When Sb₄Se₃Te₃ (C2/m) is calculated with PBE, the volume is 32.0 Å³/atom.
When In2GaAs3 (Imm2) is calculated with LDA, the volume is 25.7 Å³/atom.
When K₁₀Au₂As₃P (P3m1) is calculated with PET-OMAD-S (machine-learned potential), the volume is 33.1 Å³/atom.
We ran SevenNet-0 (machine-learned potential) on Ge₂BiSbTeSe₄ (Cm) and found that its volume is 28.9 Å³/atom.
We ran SevenNet-l3i5 (machine-learned potential) on Te₃Se₅ (Pm-3m) and found that its volume is 26.2 Å³/atom.
When NaAg3C2O6 (P-3m1) is calculated with r2SCAN, the volume is 12.8 Å³/atom.
We ran PBE on Ni₆Sn₂BiSb (nickel tin bismuth antimonide) (Pmm2) and found that its volume is 16.3 Å³/atom.
We ran PET-MAD-S 1.6 (machine-learned potential) on gallium(III) antimonide (GaSb) (P4/mmm) and found that its volume is 24.0 Å³/atom.
When Ga₂AlSb₃ (gallium aluminum antimonide) (P3m1) is calculated with PET-MAD-S 1.6 (machine-learned potential), the volume is 29.1 Å³/atom.
We ran PBE on CdPb₃Se₄ (cadmium lead selenide) (Pm-3m) and found that its volume is 28.6 Å³/atom.
We ran LDA on In₂AlGaN₄ (indium aluminum gallium nitride) (Pm) and found that its volume is 12.8 Å³/atom.
When IrCoSi₄ (iridium cobalt silicide) (P4/mmm) is calculated with r2SCAN, the volume is 13.8 Å³/atom.
We ran PBE on InGaN₂ (indium gallium nitride) (Pmn2₁) and found that its volume is 13.8 Å³/atom.
We ran LDA on Al₂PAs (Pmn2₁) and found that its volume is 21.1 Å³/atom.
In the lab, MoP (P-6m2) shows a volume of 14.35 Å³/atom (diffraction). When WC-type molybdenum monophosphide is calculated with SevenNet-l3i5 (machine-learned potential), the volume is 14.6 Å³/atom.
In the lab, CsI3 (Pnma) shows a volume of 47.45 Å³/atom (diffraction). We ran r2SCAN on caesium triiodide (CsI₃) (Pnma) and found that its volume is 50.0 Å³/atom.